Simulation summary

When Hf2ZrS6 in Cm is calculated with evGW0@PBEsol, the calculated bandgap energy is 1.99 eV.

We ran HSE06 on TaNi3 in P6_3/mmc and found that its calculated bandgap energy is 0.00 eV.

We ran GFN1-xTB (tight binding) on InGa6P7 in R3m and found that its cell volume per atom is 22.8 Å3/atom.

When LiNbO3-type lithium tantalate is calculated with DD-PBE0, the calculated bandgap energy is 5.79 eV. Experiment gives LiTaO3 (R3c) an optical gap of 4.64 eV (single crystal, optical absorption).

We ran HSE03 on Ga4PAsSb2 in Amm2 and found that its cell volume per atom is 25.2 Å3/atom.

When MnGa in Pm-3m is calculated with v2-sregTM, the magnetization M is 1.58 μB/atom.

When Sc2Cu3In2 in R-3m is calculated with r2SCAN+SOC, the cell volume per atom is 18.3 Å3/atom.

We ran r2SCAN on Mg2TiSn in P4/mmm and found that its bulk resistivity at room temperature is 17.7 μΩ-cm.

We ran r2SCAN-L on LaLuZrGa2 in I-4m2 and found that its N(E) within ~0.2 eV of EF is 1.030 states/eV per atom.

We ran r2SCAN on MoWAl4 in Cmmm and found that its lowest q = 0 optical phonon frequency ν_opt (minus sign if imaginary) is -156.0 cm-1.

When Cd2Sc2O5 in R3m is calculated with HSE06, the calculated direct gap Eg,dir is 3.116 eV and the directionally averaged hole effective mass (harmonic mean) is 0.975 m0.

When Pb6CdTe7 in I4/mmm is calculated with r2SCAN+rVV10, the effective mass of electrons is 0.18 m0.

When Cs2SrPb2Se2S2 in C2/m is calculated with r2SCAN, the low-frequency dielectric constant is 10.9.

When CrGa2Se4 in P-3m1 is calculated with HSE06, the calculated bandgap energy is 0.00 eV.

We ran SevenNet-l3i5 (machine-learned potential) on Rb2KAlF6 in P-3m1 and found that its enthalpy of formation is -3.17 eV atom⁻¹.

We ran PET-OMat-S (machine-learned potential) on GeSi6C in P3m1 and found that its enthalpy of formation is 0.28 eV atom⁻¹.

When Mg2Pt4Pd2B in I4/mmm is calculated with vdW-DF2, the enthalpy of formation is -0.65 eV atom⁻¹.

We ran rVV10 on Hf2C in P-31m and found that its N(E) within ~0.2 eV of EF is 0.867 states/eV per atom.

We ran PBEsol on Au3BiTe4 in C2/m and found that its N(E) within ~0.2 eV of EF is 0.355 states/eV per atom.

We ran r2SCAN on CsNdS2 in P6_3/mmc (under biaxial strain of +3% in the (0001) plane) and found that its magnetization M is 0.75 μB/atom.

When EuSrSb2As2 in Pm is calculated with PBEsol+SOC, the magnetization M is 1.11 μB/atom.

When L12 TiPt3 in Pm-3m (at 4 GPa) is calculated with r2SCAN, the lattice parameter a is 3.901 angstrom, the volumetric mass density is 17.70 g/cm3, the average distance from each atom to its closest neighbor is 2.759 angstrom, the smallest first-neighbour distance of platinum is 2.759 angstrom, the maximum first-shell bond length around platinum is 2.759 angstrom and the volumetric change is -1.486 %. When TiPt3 (L1_2, Pm-3m) at ambient pressure is measured, a = 3.898 Å (298 K).

We ran LDA on Ca4SeSF4 in C2/m (remark: doubtful) and found that its directionally averaged hole effective mass (harmonic mean) is 0.953 m0.

When MgYAu2Cd2 in P-3m1 (+1.5% (0001) biaxial strain, out-of-plane dimension fixed) is calculated with HSE12, the lowest q = 0 optical phonon frequency ν_opt (minus sign if imaginary) is 46.68 cm-1.

When L12 Ni3Co in Pm-3m is calculated with HISS, the N(E) within ~0.2 eV of EF is 0.387 states/eV per atom, the spin polarization near the Fermi level is -44.62 % and the largest single-site spin moment (m_max) is 2.234 μB. Experimentally, Ni3Co (Fm-3m) has an ordered moment of 1.9 μB (for Co, neutron diffraction).

When Pt2ZrTiS4Se4 in C2/m is calculated with optB88-vdW, the cell volume per atom is 21.7 Å3/atom.

When CdPbP2 in I-42d is calculated with LMBJ (remark: doubtful: the gap is so narrow that the bands may be crossed or inverted), the calculated bandgap energy is 0.10 eV.

When BaTaNbO6 in Cm is calculated with r2SCAN, the smallest first-neighbour distance of barium is 2.645 angstrom and the maximum first-shell bond length around barium is 2.688 angstrom.

We ran r2SCAN on Sn3SeS5 in R3 and found that its directionally averaged hole effective mass (harmonic mean) is 1.047 m0.

When MoNi2 in Cmcm is calculated with HSE06, the N(E) within ~0.2 eV of EF is 0.549 states/eV per atom.

We ran LDA on Sc3CoIn2 in P4/mmm (+2.4% (110) biaxial strain, out-of-plane dimension fixed) and found that its N(E) within ~0.2 eV of EF is 0.778 states/eV per atom, its spin polarization near the Fermi level is -5.03 % and its largest single-site spin moment (m_max) is 0.356 μB.

We ran r2SCAN on LiThNS in R-3m (cell parameters taken from LiThNSe) and found that its calculated bandgap energy is 2.09 eV.